Compound; Symmetry; System; experiment; Functional; Result
Os1 Si3 Ta4; I4/mcm, no. 140; -; -; DFT-r2SCAN; total magnetic moment per atom 0.0 μ_B/atom
KVWO6; Pna21; -; -; DFT-r2SCAN; total magnetic moment per atom 0.0 μ_B/atom
B2 Cs1 O6 Ta1; Pmn2_1, no. 31; -; volume = 14.41 Å³/atom (diffraction); r²SCAN+rVV10; average volume per atom 14 Å³/atom
Cu1 Li2 S4 V1; P222, no. 16; -; -; DFT-r2SCAN; largest principal value of the r2SCAN BTE lattice thermal conductivity tensor at room temperature 9.48 W/mK
Be2B3C2N7; P1; -; -; rev-vdW-DF2; "volumetric mass density 3.38 g/cc; energy relative to the most stable decomposition products 82 meV per atom"
Cu2 Ni1 Se4 W1; P-42m, no. 111; temperature: 300; -; Boltzmann equation in PET-MAD, on a structure that the potential relaxed and DFT didn't; "coherence fraction κC/κL at room temperature (MLIP, BTE) 1.19 %; fraction of the scattering of heat-carrying phonons arising from four-phonon (4ph) processes at room temperature in a Boltzmann transport calculation with a machine learning interatomic potential (MLIP) 7.9 %; phonon MFP at 50% of cumulative κL at room temperature from the Boltzmann transport equation with an MLIP 119.1 nm; a-axis lattice thermal conductivity at room temperature (BTE, machine-learned potential) 6.06 W/mK; phononic thermal conductivity κph parallel to the crystallographic b axis at room temperature from the BTE with a machine learning potential (MLP) 6.06 W/mK; c-axis lattice thermal conductivity at room temperature from the Boltzmann transport equation with a machine-learned potential 5.84 W/mK"
GaAlS2; R3m; -; -; r²SCAN+rVV10; "volumetric mass density 3.10 g/cc; energy relative to the most stable decomposition products 80 meV per atom; cohesive energy per atom 4.13 eV/atom"
ordered PtSe0.5S0.5; P4_2/mcm, no. 132; -; -; r²SCAN+rVV10; "volumetric mass density 10.47 g/cc; cohesive energy per atom 4.92 eV/atom"
Cd2 Cu1 Ga1 S4; Cm, no. 8; -; -; DFT-r2SCAN; average volume per atom 22 Å³/atom
O7 Pb1 Ti3; R-3m, no. 166; -; -; DFT-HSE06; computed energy band gap 3.2 eV
N5 Sc1 Ti4; I4/m, no. 87; -; -; isotropic Eliashberg theory in PBEsol; superconducting critical temperature Tc from the isotropic Eliashberg equations 6.8 K
B1 Nd1 Pt3; P4mm, no. 99; -; -; phonons alone in r²SCAN, at 300 K; electronic mean free path ℓ at room temperature calculated with r²SCAN 36.8 nm
Au1 I3 K4; Cmmm, no. 65; -; -; r²SCAN+rVV10; total magnetic moment per atom 0.0 μ_B/atom
Bi4 Cd2 Li3 Mg2 Na1; P-42m, no. 111; -; -; r²SCAN+rVV10; total magnetic moment per atom 0.0 μ_B/atom
YCu2Si2; I4/mmm; -; -; DFT-PBEsol; average volume per atom 15 Å³/atom
stibnite Sb2S3; Pnma; -; -; r²SCAN+rVV10; "shear modulus 17 GPa; E-modulus 42 GPa"
Ba3 Bi4 O12; Im-3m, no. 229; -; -; r²SCAN+rVV10; "polarization-dependent reflectance difference (633 nm) 0 points; average interband ε2 from 800 to 2500 nm 4.1; spectrally averaged (700–1350 nm) volume-normalised absorption of a small nanosphere in water 33.5 μm² per μm³; spectrally averaged (400–700 nm) volume-normalised absorption of a small nanosphere in water 9.2 μm² per μm³"
Hf1 O4 Si1; I4_1/amd, no. 141; -; volume = 10.73 Å³/atom (diffraction); DFT-HSE06; average volume per atom 11 Å³/atom
As2 Ca1 In4 Sb2 Sr1; P2_1/m, no. 11; -; -; HSE06+D3; formation energy from the elements -0.6 eV/atom
BaCeO3; Pnma; -; density = 6.355 g/cm³ (perovskite type, X-ray cell volume); DFT-r2SCAN; "volumetric mass density 6.30 g/cc; energy relative to the most stable decomposition products -39 meV per atom; cohesive energy per atom 6.33 eV/atom"
Au8 Ga14 K1; P-3m1, no. 164; -; -; r²SCAN+rVV10, from the Fermi surface; average plasma frequency ωp 4.94 eV
Fe1 Mg1 O12 P3 Si1; R3c, no. 161; -; -; r²SCAN+U; "largest local moment 3.95 μ_B; μ_0M_s 0.00 T; energy of the lowest non-ferromagnetic order relative to the ferromagnetic state -19 meV per magnetic atom"
Sc2Mg3N; P-3m1; -; -; DFT-r2SCAN; total magnetic moment per atom 0.0 μ_B/atom
Ru4 Sc3 Sn1; Im-3m, no. 229; -; -; DFT-PBEsol; "volumetric mass density 8.62 g/cc; energy relative to the most stable decomposition products -30 meV per atom; density of states at the Fermi energy 0.69 per eV per atom"